| Formula | Symmetry | Case | expt. | Theory | Remark | Result |
|---|---|---|---|---|---|---|
| Sm₇Ag₃₃In₈ | F-43m, no. 216 | - | - | DFT-r2SCAN | - | density ρ 9.46 g/cm^3 |
| ScMn₆Ga₄Ge₂ | P6/mmm, no. 191 | - | - | DFT-r2SCAN | - | magnetic moment 0.0 μB/atom |
| Sb₂O₃ (diantimony trioxide) | Cmc2₁, no. 36 | spin-unpolarized | Sb2O3 (phase not stated): density 5.75 g/cm³ (specific gravity of pigment), cohesive energy 4.0547 eV per atom (0 K) | r²SCAN+rVV10 | - | density ρ 5.63 g/cm^3; E_coh 4.26 eV per atom |
| BaAg₂S₂ | P-3m1, no. 164 | element: Ag | - | PBEsol, harmonic | - | lowest Γ-point optical phonon frequency (PBEsol, negative if imaginary) 54 1/cm; highest Γ-point phonon frequency without LO-TO splitting (PBEsol) 258 1/cm; lowest phonon frequency at cell-doubling q-points (PBEsol, negative if imaginary) 20 1/cm; most negative imaginary-mode wavenumber calculated with the PBEsol functional (0 if none) 0 1/cm; maximum phonon frequency (PBEsol) 267 1/cm; ⟨ω_ph⟩ from PBEsol 130 1/cm |
| LaCu4Mn3O12 | R-3 | - | - | DFT-PBE | - | volume per atom 10 Å3/atom |
| NaVO2 | R-3m | - | - | DFT-r2SCAN | - | density ρ 4.26 g/cm^3 |
| Pb2Zn3F12 | R-3 | - | - | r²SCAN+rVV10 | - | magnetic moment 0.0 μB/atom |
| NaLi₃Zn₂O₄ | C2, no. 5 | - | - | DFT-r2SCAN | - | density ρ 3.72 g/cm^3; energy relative to the most stable decomposition products 41 meV per atom; E_coh 3.76 eV per atom |
| Ra2AcAgCu2O7 | Pmmm | - | - | DFT-r2SCAN | - | E_f -1.9 eV per atom |
| Si2O3Br2 | I213 | - | - | DFT-r2SCAN | - | magnetic moment 0.0 μB/atom |
| DyNi₄B | P6/mmm, no. 191 | - | - | DFT-PBE | - | E_f -0.5 eV per atom |
| Zn₂BeMoN₄ | I-4, no. 82 | - | - | DFT-HSE06 | - | calculated energy band gap 3.0 eV |
| Cs₂MnPdCl₆ | P4/mmm, no. 123 | - | - | r²SCAN+U | - | E_f -1.6 eV per atom |
| Nb4C2Te3 | P-6m2 | - | - | DFT-PBE | - | E_f -0.5 eV per atom |
| Ta₃ReNi₂Si₃ | Amm2, no. 38 | - | - | DFT-r2SCAN | - | density ρ 12.33 g/cm^3; E_coh 6.65 eV per atom; Fermi-level density of states 0.553 per eV per atom |
| B₄O₅S | C2, no. 5 | - | - | DFT-PBE | - | E_f -2.1 eV per atom |
| NaNiO₂ (sodium nickelate) | Cmcm, no. 63 | - | NaNiO2 (monoclinic Jahn-Teller distorted layered structure, C2/m): ordered moment 1 μB (powder, for Ni, neutron diffraction) | r²SCAN+U | - | highest magnetic moment on any atom 0.99 μ_B; volume magnetization μ_0M 0.00 T; energy gain of the FM state over the most stable alternative spin configuration -5 meV per magnetic atom |
| SiHCl₃ | Pnma, no. 62 | - | - | r²SCAN+rVV10 | - | density ρ 1.89 g/cm^3; energy relative to the most stable decomposition products -11 meV per atom; E_coh 3.36 eV per atom |
| Li₂Y₄NiO₈ | C2/m, no. 12 | - | - | r²SCAN+rVV10 | the magnetic order is undecided | highest magnetic moment on any atom 1.65 μ_B; volume magnetization μ_0M 0.13 T; energy gain of the FM state over the most stable alternative spin configuration 0.0 meV per magnetic atom |
| Cs2PtBr6 | P-3m1 | - | - | r²SCAN+rVV10 | - | density ρ 5.24 g/cm^3; energy relative to the most stable decomposition products 49 meV per atom; E_coh 3.03 eV per atom |
| FeCl₄ (iron(IV) chloride) | Cmmm, no. 65 | - | - | r²SCAN+rVV10 | - | calculated lowest direct bandgap 0.35 eV |
| SiPH₆I | Cm, no. 8 | - | - | r²SCAN+D4 | - | volume per atom 17 Å3/atom |
| HfFe2Be | I4/mmm | - | - | DFT-r2SCAN | - | density ρ 9.54 g/cm^3; energy relative to the most stable decomposition products 428 meV per atom; E_coh 4.70 eV per atom; Fermi-level density of states 0.39 per eV per atom |
| Ti₂RePd | P4/mmm, no. 123 | - | - | DFT-PBE | - | magnetic moment 0.0 μB/atom |